ordered Ga0.25Al0.75N(010) (space group Cm), film thickness 6.3 Å
functional: HSE06@PBE
computed minimum direct band gap: 3.729 eV
experiment: Ga0.25Al0.75N (alloy, wurtzite, P63mc): band gap = 5.25 eV (film, 300 K, deep-UV photoluminescence)

IrPdGe(100) (space group P4/nmm), film thickness 5.8 Å
functional: r²SCAN
WF: 4.93 eV

VNbC2(11-20) (space group P-6m2), film thickness 4.5 Å
functional: GGA-PBEsol
average nearest-neighbour interatomic distance: 1.872 angstrom
slab thickness between the outermost nuclei: 3.331 angstrom
closest atom–atom distance: 1.493 angstrom

Te5Se (space group C2), (100) surface, 5.9 Å film
functional: r²SCAN+rVV10
remark: doubtful: the cell's symmetry or starting geometry may have kept it from a lower structure
ionisation energy: 5.69 eV

ordered Sc0.5Al0.5N (space group P4/mmm), V(Sc)^×, pure-element reservoirs, 32-atom supercell
functional: GGA-PBEsol
energy of formation: 9.26 eV

gamma-TeO2(010), film thickness 10.2 Å
functional: GGA-PBEsol
conduction band minimum below the vacuum level: 3.01 eV

W3MoO12 (space group P4mm), V substituting for W (site 3 of 3), 1 in 6
functional: GGA-PBEsol
remark: doubtful: the moment doesn't fit the electron count, so bands are partly filled on this k-mesh
total magnetic moment per cell: 0.555 μ_B
max. atomic spin moment ms: 0.059 μ_B

Sn3S5Se, I(S) (site 1 of 2) in a sheet, 5% I-doped
functional: GGA-PBE
vertical distance between the top and bottom atoms: 3.760 angstrom
average nearest-neighbor distance at the 3-coordinate dopant site: 3.118 angstrom
change in the in-plane area per atom: 1.285 %

AgCuMn2Sb2 (space group P-4m2), Se(Sb), 1 out of 8
functional: GGA-PBEsol
average DOS within approximately ±0.4 eV of the Fermi level: 0.547 states/eV per atom
spin polarization near the Fermi level: -1.33 %
total magnetic moment per cell: 0.763 μ_B
max. atomic spin moment ms: 3.606 μ_B

In2Ga4AlAuSb8 (space group Cm)
functional: GGA-PBE
Al–neighbour distance averaged over the 4 closest atoms: 2.708 angstrom
Au–neighbour distance averaged over the 4 closest atoms: 2.691 angstrom

Li2NbBiO6 (space group R-3)
functional: r²SCAN
hole effective mass mh* harmonically averaged over directions: 2.210 m_0

β-NiMn(110), film thickness 8.1 Å
functional: WC
average DOS within approximately ±0.2 eV of the Fermi level: 0.627 states/eV per atom
spin polarization near the Fermi level: -25.02 %
max. atomic spin moment ms: 3.761 μ_B

In3P2Sb (space group P3m1), (11-20) surface, 8.6 Å film
functional: GGA-PBEsol
ionisation energy: 4.93 eV

TiNbRu4Al2 (space group R-3m), Zn(Al), 1 out of 8
functional: r²SCAN
remark: doubtful
average DOS within approximately ±0.4 eV of the Fermi level: 0.522 states/eV per atom

TiSi(100) (space group Cmmm), film thickness 9.0 Å
functional: r²SCAN+rVV10
γ_surf: 1.84 J m⁻²

CsCl-type LaZn (space group Pm-3m), (110) surface, 5.3 Å film
functional: PET-MAD-S 1.6 (machine-learned potential)
γ_surf: 0.85 J m⁻²

corundum-type In2O3(0001) (space group R-3c), film thickness 9.7 Å
functional: GGA-PBEsol
average nearest-neighbour interatomic distance: 2.083 angstrom
slab thickness between the outermost nuclei: 7.377 angstrom
closest atom–atom distance: 1.994 angstrom

ordered In0.5Al0.25Ga0.25P0.75As0.25 (space group Pm)
functional: HSE06+D3(BJ)
computed energy band gap: 1.14 eV

osbornite (TiN), S(N), 1 out of 16
functional: PW91
remark: doubtful: it includes the strain energy of another functional's geometry
energy of substitution: 2.82 eV

HfZrO4 (space group Pmmn), (100) surface, 3.5 Å film
functional: BLYP
conduction band minimum below the vacuum level: 1.97 eV

ZrNb2 (space group Fd-3m)
functional: optB88-vdW
average DOS within approximately ±0.4 eV of the Fermi level: 1.505 states/eV per atom

NbHfSe2Te2 (space group P2/m)
functional: GGA-PBEsol
average DOS within approximately ±0.2 eV of the Fermi level: 0.552 states/eV per atom

PdAl2O4 (space group Fd-3m)
functional: GGA-PBEsol
ΔHf: -2.04 eV per atom

Zr2Au3In3 (space group P-4m2)
functional: r²SCAN
atomic volume: 20.1 A^3/atom